First-principles data

Task: estimate the DFT (PBEsol) result for the indium gallium aluminum oxide In2GaAlO6 (space group No. 146) (-2.25% uniaxial strain along [1-100]).
Answer: electron effective mass m* 0.23 m_e

Q: What does DFT (PBEsol) give for bismuth antimonate (space group No. 65) (at 4 GPa) (remark: without LO-TO splitting)?
A: The highest Γ-point phonon frequency is 714 cm^-1.
When BiSbO4 (C2/c) at ambient pressure is measured, the highest zone-centre phonon is 783 cm⁻¹ (powder, Raman).

Q: What does WC give for YSc2Ga2N5 (space group I4mm) (remark: doubtful: the gap is so narrow that the bands may be crossed or inverted)?
A: The calculated smallest valence-to-conduction band gap at the same k-point is 0.186 eV.

Q: What does DFT (PBE) give for iron triantimonide (space group No. 204)?
A: The mean atomic volume is 24 Å^3/atom.

Q: What does DFT (PBEsol) give for ordered In0.5Ga0.5P (space group No. 31) (-2% uniaxial strain along [100])?
A: The mean atomic volume is 22 Å^3/atom.

Task: estimate the DFT (PBEsol) result for wurtzite cadmium oxide (+2% biaxial strain in the (11-20) plane, other dimensions held).
Answer: avg. NN distance r_NN 2.222 Å, shortest Cd–neighbor distance in the first coordination shell 2.222 Å and d_max from Cd to its first coordination shell 2.239 Å

Q: What does PBE+D3 give for the indium gallium aluminum arsenide In3GaAl3As7 (space group No. 160) (remark: doubtful: it includes the strain energy of another functional's geometry)?
A: The ΔH_f is -0.3 eV atom⁻¹.

Q: What does DFT (PBE) give for intermetallic Fe2Co2PtNi (space group No. 99) (+2.4% biaxial strain in the (001) plane)?
A: The net spin moment is 1.7 μ_B/atom.

Q: What does DFT (PBEsol) give for ordered Hf0.5Zr0.5O2 (space group No. 115) (+3% uniaxial strain along [110])?
A: The electron effective mass m* is 0.80 m_e.

Task: estimate the DFT (r2SCAN) result for ordered NiSi0.25Ge0.75 (space group No. 6) (on the lattice of Pt4SiGe3).
Answer: electronic density of states near the Fermi level (within about 0.2 eV) 0.355 states/eV per atom

Q: What does DFT (PBE) give for fcc zinc?
A: The density is 7.166 g/cm³, the avg. NN distance r_NN is 2.777 Å, the cell length a is 3.928 Å and the average distance from the Zn site to its 12 nearest neighbors is 2.777 Å.
Measurements on Zn (hcp, P63/mmc) find a density of 7.14 g/cm³ (293 K).

Q: What does DFT (PBEsol) give for Li2RhScO4 (space group P-3m1)?
A: The density is 3.914 g/cm³, the avg. NN distance r_NN is 1.843 Å, the cell length a is 3.164 Å, the c lattice constant is 11.04 Å and the average distance from the Sc site to its 6 nearest neighbors is 2.112 Å.

Task: estimate the DFT-LDA result for Fe3SSe2 (space group P4/nmm) (+1.6% biaxial strain in the (001) plane, other dimensions held).
Answer: net spin moment 0.0 μ_B/atom

Q: What does DFT (PBEsol) give for A15 V3Al?
A: The electronic density of states near the Fermi level (within about 0.2 eV) is 1.850 states/eV per atom, the spin polarisation near the Fermi level is 1.51 % and the highest spin moment of any atom is 0.151 μB.

Task: estimate the DFT (PBEsol) result for VCr2 (space group P-3m1).
Answer: cell length a 2.715 Å, c lattice constant 5.659 Å, density 7.123 g/cm³ and avg. NN distance r_NN 2.411 Å

Q: What does DFT (PBEsol) give for beta-silicon nitride (+3.6% uniaxial strain along [1-100])?
A: The calculated band gap E_g is 4.1 eV.
When unstrained Si3N4 (c (cubic), Fd-3m) is measured, the band gap is 4.8 eV.